Calculated properties

compound & symmetry & measured & theory & remark & result \\
\hline
hexagonal Mn$_{3}$Ge & - & ordered moment 2.2 μB (hexagonal, breathing kagome, for Mn, 10 K, polarized neutron diffraction) & BLYP & - & local spin moment on Mn 1.98 μB \\
FeB-type manganese monoboride & Pnma & - & RPBE & - & local spin moment on Mn 1.90 μB \\
barium manganese fluoride & Cmc2$_{1}$ & ordered moment 4.8 μB (for Mn, neutron diffraction) & B3LYP & - & local spin moment on Mn 4.21 μB \\
spinel manganese ferrite & Fd$\bar{3}$m & ordered moment 4.6 μB (spinel, for Mn, 4.2 K, tetrahedral A-site average, about 81% Mn, rest Fe, neutron diffraction), ordered moment 4.6 μB (spinel, for Fe, 4.2 K, octahedral B site, neutron diffraction) & r2SCAN+U & - & local spin moment on Mn 3.93 μB; local spin moment on Fe 3.99 μB \\
rock-salt MnO & Fm-3m & ordered moment 5 μB (for Mn, neutron diffraction) & PBE+U & - & local spin moment on Mn 4.27 μB \\
Mn$_{3}$Sn & P6$_{3}$/mmc & ordered moment 3 μB (hexagonal, AB-stacked breathing kagome, for Mn, neutron diffraction) & revPBE+D3 & - & local spin moment on Mn 2.47 μB \\
orthopyroxene manganese metagermanate & - & ordered moment 4.27 μB (orthopyroxene (enstatite type), for Mn, 1.1 K, second Mn sublattice, neutron diffraction) & B3LYP & - & local spin moment on Mn 4.21 μB \\
MnGa$_{4}$ & Im$\bar{3}$m & ordered moment 0.8 μB (cubic PtHg4 type, for Mn, 1.5 K, neutron powder diffraction) & LDA & - & local spin moment on Mn 0.79 μB \\
helvite (Be$_{3}$Mn$_{4}$Si$_{3}$O$_{12}$S) & - & - & HSE06+D3 & D3 may have made this false & local spin moment on Mn 4.08 μB \\
crednerite (CuMnO$_{2}$) & - & ordered moment 3.03 μB (for Mn, roughly, at 4 K, by neutron diffraction, on a powder) & PBE+D3 & - & local spin moment on Mn 3.09 μB \\
Mn$_{3}$B$_{4}$ & Immm & ordered moment 0.44 μB (orthorhombic, for Mn, 4.2 K, Mn II site) & r2SCAN0 & - & local spin moment on Mn 3.99 μB \\
BiMn$_{2}$O$_{5}$ & Pbam & - & r2SCAN & - & local spin moment on Mn 3.18 μB \\
Cu2Sb-type dimanganese antimonide & - & ordered moment 2.13 μB (Cu2Sb type, for Mn, site M(I)) & PBE+U & - & local spin moment on Mn 4.62 μB \\
hexagonal MnPtGa & - & - & MS2 & - & local spin moment on Mn 3.82 μB \\
K$_{2}$Mn(SO$_{4}$)$_{2}$·2H$_{2}$O & P$\bar{1}$ & - & LAK & - & local spin moment on Mn 4.28 μB \\
L21 Ru$_{2}$MnGa & - & - & optB86b-vdW & - & local spin moment on Mn 2.55 μB \\